Calculated properties

Cl5Cs3Mn in I4/mcm, no. 140
functional: r2SCAN+U+rVV10
computed Eg^dir: 5.01 eV

CaO6RuScSr in P21, no. 4
functional: hybrid DFT (HSE06)
computed Eg^dir: 2.39 eV

Cu2O in Pn-3m, no spin
functional: DFT (r2SCAN)
computed Eg^dir: 0.79 eV
experimental value: Cu2O (Pn-3m): band gap = 2.1 eV (298 K)

LiCaFeN2 in P3m1
functional: r2SCANh
computed Eg^dir: 1.89 eV
mass density: 3.80 g/cm^3
decomposition energy (negative if stable): 34 meV atom⁻¹

BiLiSe2 in R-3m, no. 166
functional: hybrid DFT (HSE06)
computed Eg^dir: 1.54 eV

ZnAl2Se4 in Imma
functional: hybrid DFT (HSE06)
computed Eg^dir: 0.53 eV
experimental value: ZnAl2Se4 (I-4): band gap = 3.52 eV (at 13 K, by optical spectroscopy, on a single crystal)

Bi5Mn7O18 in P-1, no. 2
functional: hybrid DFT (HSE06)
computed Eg^dir: 1.87 eV

Na3P in Pmmn, no. 59
functional: LAK
computed Eg^dir: 1.58 eV

GaTe2Tl in P21/c, no. 14, treated as non-magnetic
functional: r2SCAN+rVV10
computed Eg^dir: 1.33 eV

Al4InN5 in P21, no. 4
functional: hybrid DFT (HSE06)
computed Eg^dir: 4.21 eV
mass density: 4.33 g/cm^3
decomposition energy (negative if stable): 33 meV atom⁻¹
experimental value: Al0.8In0.2N (alloy, P63mc): band gap = 4.24 eV (film, along c, 300 K, spectroscopic ellipsometry)

Mg6HgO8 in Fm-3m
functional: hybrid DFT (HSE06)
computed Eg^dir: 1.61 eV

InN3Sc2 in I4/mmm, no. 139
functional: DFT (r2SCAN)
computed Eg^dir: 0.35 eV

Cr5F30HgSc5 in P1, no. 1
functional: r2SCAN+U
computed Eg^dir: 2.19 eV

Hf2Nb2O13Sn4 in P21, no. 4
functional: hybrid DFT (HSE06)
computed Eg^dir: 2.31 eV

VO in Cmcm
functional: r2SCAN+U
computed Eg^dir: 2.54 eV

InK2O4Tl in R-3m, no. 166
functional: hybrid DFT (HSE06)
computed Eg^dir: 2.56 eV
computed fundamental gap including spin–orbit effects: 2.52 eV

S7Sb4TeTl4 in P1, no. 1
functional: vdW-DF-cx
computed Eg^dir: 0.68 eV

AsLaMg2S5 in P-1, no. 2
functional: r2SCAN+rVV10
computed Eg^dir: 1.70 eV

Na3S4Ta in P-421c, no. 114
functional: r2SCANh
computed Eg^dir: 3.19 eV
mass density: 3.39 g/cm^3
decomposition energy (negative if stable): 24 meV atom⁻¹

O6Sn2V in Pmn21, no. 31
functional: r2SCAN+U+rVV10
computed Eg^dir: 1.42 eV

Mg3ZnO4 in Pm-3m
functional: hybrid DFT (HSE06)
computed Eg^dir: 5.29 eV

MgSe3V2 in P-6m2, no. 187
functional: hybrid DFT (HSE06)
computed Eg^dir: 3.00 eV

La4Tc3O12 in R-3
functional: hybrid DFT (HSE06)
computed Eg^dir: 3.01 eV
mass density: 7.20 g/cm^3
decomposition energy (negative if stable): 9 meV atom⁻¹

alpha-O8P2Zn3 in C2/c, no. 15
functional: hybrid DFT (HSE06)
computed Eg^dir: 5.57 eV

CoAlB3O7(OH) in Fmm2
functional: hybrid DFT (HSE06)
computed Eg^dir: 4.53 eV

F6MoNa3 in P21/c, no. 14
functional: hybrid DFT (HSE06)
computed Eg^dir: 4.41 eV

Cu5O4Y in P2/c, no. 13
functional: DFT (r2SCAN)
computed Eg^dir: 0.98 eV

Cu2Ge2O5 in C2
functional: DFT (r2SCAN)
computed Eg^dir: 0.62 eV

Al4GeO8 in P-4m2, no. 115
functional: hybrid DFT (HSE06)
computed Eg^dir: 5.81 eV
mass density: 4.27 g/cm^3
decomposition energy (negative if stable): 24 meV atom⁻¹
experimental value: Al4GeO8 (phase not stated): density = 3.63 g/cm³

RbCuHfS3 in Cmcm
functional: hybrid DFT (HSE06)
computed Eg^dir: 1.67 eV
computed fundamental gap including spin–orbit effects: 1.66 eV
experimental value: band gap = 1.7 eV (powder, diffuse reflectance)

Cd2FeMgO8Sn2 in Pmc21, no. 26
functional: r2SCAN+U
computed Eg^dir: 0.05 eV

B3C10N3 in Cm, no. 8
functional: hybrid DFT (HSE06)
computed Eg^dir: 0.73 eV